Calculated properties

| Compound | Space group | Functional | Volume [Å3/atom] | expt. |
|---|---|---|---|---|
| CuPtO₂ | I4̄m2, No. 119 | r²SCAN+U | 11.9 | - |
| HfZrVTe₂ | I4mm, No. 107 | r²SCAN+D4 | 24.2 | - |
| RhPt₂ | P3̄m1, No. 164 | optB86b-vdW | 14.9 | - |
| ScTiH6 | R-3m | r2SCAN | 6.2 | - |
| BaLa₂GeSe₂ | P3̄m1, No. 164 | HSE06 | 32.0 | - |
| Ba₂Hg(BO₃)₂ | Pbca, No. 61 | r²SCAN0 | 17.4 | - |
| VTc₇ | P6̄m2, No. 187 | r2SCAN | 14.2 | - |
| SrCaCuSi | R3m, No. 160 | r²SCAN+rVV10 | 28.9 | - |
| Ta2MoCN2 | Amm2 | r2SCAN | 10.7 | - |
| BaZnBi₂ | I4/mmm, No. 139 | r2SCAN | 32.4 | - |
| MgNi2O4 | Fd-3m | r2SCAN | 9.9 | - |
| MgZnNi₃O₈ | R3̄m, No. 166 | HSE06 | 10.5 | - |
| ZnSiSb₂ | I4̄2d, No. 122 | HSE06 | 27.6 | - |
| Ra2Pd2Au | Cmmm | r2SCAN | 29.2 | - |
| Y₃AlGeSi₄ | I4₁md, No. 109 | r2SCAN | 20.0 | - |
| CaHf2N3 | C2/m | r2SCAN | 12.3 | - |
| Ag₃AlTe₃ | C222₁, No. 20 | r²SCAN+rVV10 | 27.8 | - |
| LiNdO2 | P21/c | r²SCAN+rVV10 | 12.2 | - |
| Np2Cr2C3 | C2/m | r2SCAN | 12.7 | - |
| Ni₂ZnIn | Fm3̄m, No. 225 | PBEsol | 13.2 | - |
| ZrNb3O6 | P6322 | r2SCAN | 12.0 | - |
| Ba₄Sr₄PbFe₄Sn₂O₁₆Cl₆ | P4̄m2, No. 115 | r²SCAN+U | 17.4 | - |
| YAs | F-43m | r2SCAN | 33.6 | YAs (Fm-3m): volume 24.21 Å³/atom (diffraction) |
| NaSc₃S₄ | R3̄m, No. 166 | r2SCAN | 18.8 | - |